DFT results

Formula & Space group & System & experimental value & Theory & Remark & Result \\
\hline
CaRbBr2I & No. 51 & - & - & PBE & - & formation energy -1.9 eV per atom \\
AlCdS2Cl & No. 10 & - & - & WC & - & volume 22 Å³ per atom \\
ordered Zn0.8Hg0.2S & No. 119 & - & - & PBE & - & formation energy -0.7 eV per atom \\
Cu2CdSnO4 & P-3m1 & +0.75% biaxial strain in the (0001) plane & - & HSE06 & - & magnetic moment 0.1 μB per atom \\
CdI2-type SnSe2 & - & at 8 GPa & SnSe2 (P-3m1) at ambient pressure: volume 25.74 Å³/atom (diffraction) & PET-OMat-S+D3(BJ) (machine-learned potential) & - & volume 22 Å³ per atom \\
Ga5AlN6 & No. 156 & - & - & GFN1-xTB (tight binding) & - & volume 13 Å³ per atom \\
Ga4SiO8 & No. 12 & at 1.5 GPa & - & rev-vdW-DF2 & - & hole mass (harmonic mean over directions) 4.227 m_e \\
ordered Sn0.5Si0.25Ge0.25O2 & No. 47 & -0.5% uniaxial strain along [100] & - & PET-MAD-S 1.6+D3(BJ) (machine-learned potential) & - & energy relative to the unstrained cell 0.305 meV/atom; uniaxial stress, positive in tension -1.899 GPa \\
ordered TiSn0.5Ge0.5O4 & No. 35 & - & - & MACE-MPA-0 (machine-learned potential) & - & formation energy -2.4 eV per atom \\
Ag2Sn3 & P-3m1 & -1% uniaxial strain along [11-20] & - & PET-OMat-S (machine-learned potential) & doubtful: it relaxed to a cell whose proportions differ from the given one's by over 8% & energy relative to the unstrained cell 0.019 meV/atom; uniaxial stress, positive in tension -0.044 GPa \\
Al4Ba & No. 139 & +1.5% biaxial strain in the (001) plane & - & r2SCAN & - & volume 24 Å³ per atom \\
W & Im-3m & - & volume 15.85 Å³/atom (diffraction) & r2SCAN & - & volume 16 Å³ per atom \\
TiTaAl6 & Cmmm & -2% biaxial strain in the (001) plane & - & PBEsol & - & lattice constant a 5.293 Å; lattice constant b 8.378 Å; lattice constant c 5.432 Å; density 5.387 g/cm³; mean distance to the nearest neighbour 2.647 Å; shortest distance from Ti to its first shell of neighbours 2.647 Å \\
WNiO4 & No. 65 & spins alternating (010) planes & - & LDA & - & magnetic moment 0.0 μB per atom \\
Ni2LaSi & No. 166 & - & volume 17.63 Å³/atom (293 K, diffraction) & PBEsol & - & volume 17 Å³ per atom \\
LaFeIn2 & Cmmm & - & - & MACE-MPA-0 (machine-learned potential) & - & volume 25 Å³ per atom \\